First-principles data

At the GGA-PBEsol level, the (001) surface of GeSiO4 (space group C2) (6.3 Å film) shows a VBM depth below vacuum of 8.09 eV.

According to r²SCAN, CoNiSi2 (space group No. 4) has a density of states N(E) averaged over approximately EF ± 0.2 eV of 0.383 states/eV per atom.

At the PBEsol+D3(BJ) level, Cd incorporated on the Al sublattice in delafossite CuAlO2 (space group No. 166) (substituted fraction x = 1/7) (remark: doubtful: it includes the strain energy of another functional's geometry) shows a substitution energy of 6.55 eV.

At the optB88-vdW level, rock-salt BaS (space group No. 225) shows an atomic volume of 33.1 Å3/atom. Experimentally, it has a volume of 32.58 Å³/atom (diffraction).

At the r²SCAN level, Sr3TaNb2O9 (space group No. 164) shows a calculated band gap Eg of 0.00 eV.

According to GFN1-xTB (tight binding), Ga8As7S (space group Cm) (close pair) has a pairwise interaction energy ΔE_int (positive = repulsive) of -1.542 eV.

According to GGA-PBEsol, a (111) slab of NbCd3 (space group No. 221) (film 12.2 angstroms in thickness) has a density of states N(E) averaged over approximately EF ± 0.2 eV of 1.050 states/eV per atom.

According to r²SCAN, Ti6Mo6Al23Ga (space group No. 44) has a lattice constant a of 7.856 angstrom, a b-axis lattice constant of 11.58 angstrom and a lattice parameter c of 12.08 angstrom.

According to GGA-PBEsol, a (10-11) slab of CaMg2Sb2 (space group No. 164) (film 17.7 angstroms in thickness) has a VBM depth below vacuum of 4.94 eV.

At the PBE0 level, a (11-20) slab of ordered Ga0.8Al0.2Sb (space group No. 160) (film 8.7 angstroms in thickness) shows a calculated band gap Eg of 1.75 eV. Experiment gives Ga0.8Al0.2Sb (alloy, F-43m) a band gap of 0.94 eV (300 K, cast ingot, p-type 8.6e17 to 2.8e18 cm-3, optical).

At the GGA-PBEsol level, a neutral Hf vacancy in Hf2CN (space group R-3m) (52-atom cell, from the pure elements) shows a formation enthalpy of 5.47 eV.

According to MACE-MPA-0 (machine-learned potential), a (110) slab of FeCoNi2 (space group No. 47) (film 4.0 angstroms in thickness) has a γ_surf of 1.88 J/m2.

At the PBE+D3 level, a (10-10) slab of ZnAl2 (space group No. 164) (film 12.1 angstroms in thickness) (remark: doubtful: it includes the strain energy of another functional's geometry) shows a γ_surf of 1.19 J/m2.

At the PET-OMAD-S (machine-learned potential) level, ordered Sn0.375Si0.625 (space group No. 215) shows a K0 of 64 GPa.

According to r²SCAN, HfZr2NbTi4Si8 (space group No. 25) has a density of states N(E) averaged over approximately EF ± 0.4 eV of 0.516 states/eV per atom.

According to GGA-PBE, O incorporated on the N sublattice (next to 3 Mo and 3 Ta) in TaWMoN3 (space group No. 156) (substituted fraction x = 1/12) has a density of states N(E) averaged over approximately EF ± 0.4 eV of 0.307 states/eV per atom.

At the WC level, a (010) slab of Cu2InAlO4 (space group No. 12) (film 7.7 angstroms in thickness) shows a VBM depth below vacuum of 4.79 eV.

At the HSE06@PBE level, the (11-20) surface of Al2O3 (space group R3m) (9.1 Å film) shows a CBM depth below vacuum of 2.94 eV. In experiments on Al2O3 (amorphous), the electron affinity is 3 eV.

According to r²SCAN, CsMgCl3 (space group R-3m) has a calculated band gap Eg of 5.85 eV. In the lab, CsMgCl3 (P63/mmc) shows a band gap of 8.5 eV.

At the GGA-PBEsol level, a (11-20) slab of TiAl (space group No. 187) (film 4.3 angstroms in thickness) shows a density of states N(E) averaged over approximately EF ± 0.2 eV of 1.153 states/eV per atom.

According to GGA-PBE, a neutral Y-site vacancy in Na3CaYSe4 (space group No. 215) (supercell of 36 atoms) has a net spin magnetization integrated over the cell of 3 μ_B and a largest local spin magnetic moment μ_spin of 0.324 μ_B.

At the SevenNet-0 (machine-learned potential) level, Te incorporated on the S sublattice in 1T-VS2 (substituted fraction x = 1/18) (remark: doubtful: it includes the strain energy of another functional's geometry) shows a substitution energy of 0.22 eV.

At the PBE+D3 level, Ga incorporated on the Sn sublattice in AuCuSnBi (space group No. 156) (substituted fraction x = 1/9) (remark: doubtful: it includes the strain energy of another functional's geometry) shows a substitution energy of -0.01 eV.

At the MACE-MPA-0 (machine-learned potential) level, ordered Zr0.5Ti0.5Si (space group No. 6) shows a K0 of 147 GPa.

At the PBE+D3(BJ) level, an atomically thin sheet of BiSbTe3 (space group No. 8) (number of layers: 2) shows a CBM depth below vacuum of 4.31 eV.

At the GGA-PBEsol level, a (100) slab of Ca3H2I4 (space group No. 139) (film 17.9 angstroms in thickness) shows a CBM depth below vacuum of 3.59 eV.

According to DFT-LDA, Cl incorporated on the N sublattice in Ti4C3N (space group No. 166) (substituted fraction x = 1/4) (remark: doubtful: it includes the strain energy of another functional's geometry) has a substitution energy of 3.86 eV.

According to GGA-PBE, a sheet of orthorhombic GeS (space group Pnma) (3 layers) (remark: doubtful) has a harmonic average of the effective mass of holes over crystal directions of 2.066 m_0.

According to GGA-PBE, BaCd2SbBi (space group No. 156) has a lowest zone-center optical phonon frequency (negative if imaginary) of 33.72 cm⁻¹.

At the PW91 level, neutral interstitial As in GaAl5As6 (space group No. 12) (vs. pure elements, 36 atoms/cell) (remark: doubtful: it includes the strain energy of another functional's geometry) shows a formation enthalpy of 1.58 eV.

According to GGA-PBEsol, a (10-10) slab of ThRhGa (space group No. 189) (film 12.3 angstroms in thickness) has a density of states N(E) averaged over approximately EF ± 0.2 eV of 0.685 states/eV per atom.

According to r2SCAN+rVV10, MnCdV2O7 (space group No. 5) (remark: doubtful) has a harmonic average of the effective mass of holes over crystal directions of 1.732 m_0.